Calculated properties

GW (G0W0@PBEsol) gives AgHS (space group Aem2) (+0.75% biaxial strain in the (100) plane) a calculated energy gap of 3.1 eV. GW (G0W0@r²SCAN) predicts that HfSn₂S₆ (space group R-3) has a calculated energy gap of 1.7 eV. HISS gives Sr₂La₂O₂S₃ (space group C2/m) a calculated energy gap of 3.6 eV. GGA-PBEsol gives Li₂O (space group P4₂/mnm) (-2.4% (110) biaxial strain) a calculated energy gap of 3.3 eV. Experiment gives unstrained Li2O (Fm-3m) a band gap of 8.0 eV. r²SCANh gives AgTlTe (space group Pnma) a calculated energy gap of 1.3 eV. HSE predicts that La₂PdSi₃ (space group Pmm2) (+1% (001) biaxial strain) has a calculated energy gap of 0.0 eV. HSE03 gives W₂MoGeC₄ (space group P3m1) (+1% (11-20) biaxial strain) a calculated energy gap of 0.0 eV. GGA-PBEsol gives Gd2Ir3Ga (space group R-3m) a calculated energy gap of 0.0 eV. GGA-PBEsol predicts that RbGaPH (space group P6₃mc) has a calculated energy gap of 1.8 eV. HISS predicts that MoPt₃ (space group I4/mmm) has a calculated energy gap of 0.0 eV. HSE predicts that Sn₂SSeTe₂ (space group P3m1) has a calculated energy gap of 0.0 eV. v2-sregTM gives ilmenite-type CdSnO₃ a calculated energy gap of 1.4 eV. In the lab, it shows a band gap of 3.07 eV (ilmenite). r²SCANh predicts that Mg₅S₃Te₂ (space group I-4m2) has a calculated energy gap of 3.1 eV. HSE predicts that Cd₂STe (space group Cm) has a calculated energy gap of 0.0 eV. DSH gives K₃TaSeTe₃ (space group R3m) a calculated energy gap of 2.7 eV. r²SCAN+rVV10 predicts that WCo2Cu (space group I4/mmm) (on the lattice of WRh2Cu) has a calculated energy gap of 0.0 eV. HSE predicts that YCuTe₂ (space group P3m1) has a calculated energy gap of 1.3 eV. In experiments on YCuTe2 (low-temperature trigonal, P-3m1), the band gap is 0.6 eV (ceramic). HSE predicts that MoN (space group P6₃/mmc) (-0.75% uniaxial deformation along [0001]) has a calculated energy gap of 0.0 eV. In the lab, unstrained MoN (P63mc) shows a band gap of 0 eV (a metal, no gap). HSE predicts that Ga₃AlN₂As₂ (space group P3m1) has a calculated energy gap of 0.0 eV. LDA gives ScCoNi₂B₂ (space group Cccm) a calculated energy gap of 0.0 eV. GGA-PBEsol gives Cd₄STe₃ (space group Pmn2₁) a calculated energy gap of 0.7 eV. HSE06+D3(BJ) gives HfSn₃SSe₇ (space group P3m1) (+2.4% (0001) biaxial strain) a calculated energy gap of 1.0 eV. r²SCAN gives RbInO2 (space group R-3m) a calculated energy gap of 2.7 eV. HISS gives Sn₄Se₃Te (space group R-3m) (-0.75% (0001) biaxial strain) a calculated energy gap of 0.0 eV.